Computed values

ThBeC (P63/mmc)
functional: r2SCAN+rVV10
atomic volume: 13.6 A^3/atom

MgHf2RuRh2 (P4/mmm)
functional: PBEsol
atomic volume: 16.1 A^3/atom

La2YbRh2 (Cmmm)
functional: PBE
atomic volume: 27.0 A^3/atom

K2PdBr6 (Fm-3m)
functional: r2SCAN+rVV10
atomic volume: 29.3 A^3/atom

VH2BO5 (P-1)
functional: r²SCAN
atomic volume: 11.6 A^3/atom

Hg2Mo3Te3 (Cmcm)
functional: r2SCAN+rVV10
atomic volume: 25.5 A^3/atom

CdSnSeBr2 (Cmcm)
functional: r²SCAN
atomic volume: 29.6 A^3/atom

IrSiAs (Pmn21)
functional: r²SCAN
atomic volume: 16.3 A^3/atom

Cs2(HF2)Br (P4/mmm)
functional: r2SCAN+rVV10
atomic volume: 25.3 A^3/atom

AuCu3-type YTl3 (Pm-3m)
functional: r²SCAN
atomic volume: 26.5 A^3/atom
measured: volume 25.63 Å³/atom (diffraction)

PbSnTa2S4 (P-3m1)
functional: PBE
atomic volume: 21.8 A^3/atom

YPaPt4 (I4mm)
functional: r²SCAN
atomic volume: 19.5 A^3/atom

Nb2Ni3Ge (P63/mmc)
functional: PBEsol
atomic volume: 13.0 A^3/atom

CaYNiH5 (I4mm)
functional: r²SCAN
atomic volume: 9.9 A^3/atom

KSc2F7 (Cmmm)
functional: r²SCAN
atomic volume: 14.0 A^3/atom

mercuric oxide (C2/c)
functional: r2SCAN+rVV10
atomic volume: 16.1 A^3/atom
measured: HgO (Imm2): volume 16.13 Å³/atom (diffraction)

barium iodate (Cm)
functional: r²SCAN
atomic volume: 19.7 A^3/atom

LiAg3Br4 (Pm-3m)
functional: r2SCAN+rVV10
atomic volume: 23.2 A^3/atom

Na2PdSb (F-43m)
functional: r²SCAN
atomic volume: 20.0 A^3/atom

SrPdO2 (P4/mmm)
functional: PBEsol
atomic volume: 13.8 A^3/atom

Ag4BrCl3 (Pm-3m)
functional: HSE06
atomic volume: 22.7 A^3/atom

GaGe3As (R-3m)
functional: r2SCAN+D4
atomic volume: 22.7 A^3/atom

B4P4N4Se3 (C2/m)
functional: r²SCAN
atomic volume: 21.3 A^3/atom

VMn2B4 (Immm)
functional: r²SCAN
atomic volume: 8.1 A^3/atom

CsGaTe2 (I-4m2)
functional: r2SCAN+rVV10
atomic volume: 35.9 A^3/atom
measured: CsGaTe2 (C2/c): volume 38.40 Å³/atom (diffraction)

NaLaGeSe4 (Ama2)
functional: r²SCAN
atomic volume: 27.0 A^3/atom

CaLa3C6 (R3c)
functional: r²SCAN
atomic volume: 17.2 A^3/atom

sodium thioarsenate (I-43m)
functional: r²SCAN
atomic volume: 21.9 A^3/atom

InMoS2 (P-6m2)
functional: r2SCAN+rVV10
atomic volume: 19.7 A^3/atom

Ag2BaSiTe4 (I-42m)
functional: r2SCAN+rVV10
atomic volume: 31.5 A^3/atom

LiNi3O4 (Pm-3m)
functional: r²SCAN
atomic volume: 8.5 A^3/atom

Li10Ti2Si3O15 (Cmc21)
functional: r²SCAN
atomic volume: 10.3 A^3/atom